Computed values

| compound | space group | case | functional | result | experiment |
|---|---|---|---|---|---|
| C6H14N4O4S2 | P-1, No. 2 | external pressure of 0.5 GPa | HSE06+D3 | cell parameter a 5.829 Å; length of lattice vector b 7.370 Å; c-axis length 8.313 Å; ρ_calc 1.530 g/cm³; mean nearest-neighbor separation 1.145 Å; min. O–1NN distance 1.211 Å | C6H14N4O4S2 (P-1): a = 6.03, b = 7.511, c = 8.414 Å (single crystal, 100 K, single-crystal X-ray diffraction, on the paper's own axes) |
| Pd2CuIn | P4/mmm | -2% biaxial strain in the (110) plane | DFT-r2SCAN | cell parameter a 4.066 Å; c-axis length 3.621 Å; ρ_calc 10.86 g/cm³; mean nearest-neighbor separation 2.723 Å; min. Pd–1NN distance 2.723 Å; distance from Pd to its farthest first-shell neighbor 2.935 Å | - |
| ordered Cd0.2Zn0.8O | Immm, No. 71 | uniaxial strain ε = +1.5% along [010] | DFT-r2SCAN | cell parameter a 3.048 Å; length of lattice vector b 4.501 Å; c-axis length 15.39 Å; ρ_calc 7.138 g/cm³; mean nearest-neighbor separation 2.115 Å; min. Cd–1NN distance 2.251 Å | - |
| ZnSnEu3Te5 | R3m, No. 160 | (0001) plane strained biaxially by +1.5% | DFT-PBEsol | cell parameter a 4.465 Å; c-axis length 53.65 Å; ρ_calc 6.872 g/cm³; mean nearest-neighbor separation 3.113 Å; min. Zn–1NN distance 2.957 Å; distance from Zn to its farthest first-shell neighbor 2.974 Å | - |
| C8H7ClO2Ru | P-1, No. 2 | (001) plane strained biaxially by +2% | r²SCAN+D3(BJ) | cell parameter a 6.871 Å; length of lattice vector b 7.718 Å; c-axis length 9.315 Å; ρ_calc 2.002 g/cm³; mean nearest-neighbor separation 1.225 Å; min. Ru–1NN distance 1.860 Å | - |
| AlIn3Br12 | C2 | +2.4% biaxial strain in the (100) plane | HSE06+D3 | cell parameter a 13.16 Å; length of lattice vector b 11.87 Å; c-axis length 6.845 Å; ρ_calc 4.199 g/cm³; mean nearest-neighbor separation 2.619 Å; min. In–1NN distance 2.688 Å | - |
| C4H8N10O8 | P-1, No. 2 | (010) plane strained biaxially by -1.6% | r²SCAN+D3(BJ) | cell parameter a 5.674 Å; length of lattice vector b 7.332 Å; c-axis length 8.050 Å; ρ_calc 1.932 g/cm³; mean nearest-neighbor separation 1.197 Å; min. C–1NN distance 1.312 Å | C4H8N10O8 (P-1): a = 5.769, b = 7.321, c = 8.406 Å (single crystal, 296 K, single-crystal X-ray diffraction, on the paper's own axes) |
| C24H15F6O8PS8 | P-1, No. 2 | - | rVV10 | cell parameter a 7.124 Å; length of lattice vector b 9.980 Å; c-axis length 10.77 Å; ρ_calc 1.994 g/cm³; mean nearest-neighbor separation 1.328 Å | a = 7.248, b = 10.268, c = 10.859 Å (270 K, synchrotron X-ray diffraction, on the paper's own axes) |